Computed values

r2SCAN gives the zirconium manganese rhodium germanide ZrMnRhGe [No. 216] a volume of 15 Å³ per atom.

r2SCAN predicts that VMnCoPt intermetallic [No. 47] (remark: doubtful) has a volume of 13 Å³ per atom.

PBEsol predicts that TaW2Pt [Fm-3m] has a volume of 16 Å³ per atom.

r²SCAN+D3(BJ) predicts that HfSn4S8Se2 [No. 12] has a volume of 24 Å³ per atom.

PBEsol gives TaV2 intermetallic [No. 65] (uniaxially strained by +0.8% along [100]) a volume of 15 Å³ per atom. As measured, unstrained TaV2 (Fd-3m) has a volume of 15.29 Å³/atom (diffraction).

revPBE0 predicts that Ag2FeCuP2O8 [P-4] (remark: doubtful: it relaxed to a cell whose proportions differ from the given one's by over 8%) has a volume of 15 Å³ per atom.

r2SCAN gives LuBiH2O2S2 [No. 6] a volume of 16 Å³ per atom.

PET-OMAD-S (machine-learned potential) gives NbMo intermetallic [No. 221] (uniaxially strained by -3% along [110]) a volume of 16 Å³ per atom.

r2SCAN predicts that the yttrium tungsten phosphide YWP3 [No. 63] has a volume of 28 Å³ per atom.

EAM (force field) gives NiAg2Cu4 intermetallic [No. 160] (under 10 GPa pressure) a volume of 13 Å³ per atom.

EAM (force field) gives Co4NiPt4Cu intermetallic [No. 8] (under 3 GPa pressure) a volume of 12 Å³ per atom.

optPBE-vdW predicts that C10HgMn2O10 [No. 2] has a volume of 16 Å³ per atom. As measured, C10HgMn2O10 (P-1) has a volume of 16.19 Å³/atom (diffraction).

r2SCAN predicts that PtCu6Al [P-6m2] has a volume of 12 Å³ per atom.

r²SCAN+D3(BJ)-ATM gives the potassium vanadium telluride K3VTe4 [No. 217] a volume of 37 Å³ per atom.

HSE06 predicts that cubic calcium fluoride has a volume of 14 Å³ per atom. Measurements on CaF2 (Fm-3m) find a volume of 13.58 Å³/atom (diffraction).

OFR2 gives In2Al4As5Bi [No. 156] (under biaxial strain of -2.25% in the (0001) plane) a volume of 25 Å³ per atom.

rev-vdW-DF2 predicts that Ni2SiGe [No. 225] (under 12 GPa pressure) has a volume of 12 Å³ per atom.

PET-OMat-S (machine-learned potential) gives the cobalt zinc gallium nitride Co4ZnGaN2 [No. 187] a volume of 10 Å³ per atom.

r2SCAN gives PdSnTeSe3 [No. 4] (uniaxially strained by +1% along [010]) a volume of 27 Å³ per atom.

r2SCAN predicts that monoclinic SrBiO3 has a volume of 16 Å³ per atom. Experiment gives it a volume of 15.38 Å³/atom (diffraction).

PBEsol gives Ti4CuRh [P4/mmm] a volume of 15 Å³ per atom.

HSE06 gives Ni3In2Sn3 intermetallic [No. 166] a volume of 19 Å³ per atom.

PET-OMAD-S+D3(BJ) (machine-learned potential) predicts that SnHg3S4 [P-43m] has a volume of 26 Å³ per atom.

SevenNet-l3i5 (machine-learned potential) gives RbBrF2 [No. 166] (remark: doubtful: it relaxed to a cell whose proportions differ from the given one's by over 8%) a volume of 27 Å³ per atom.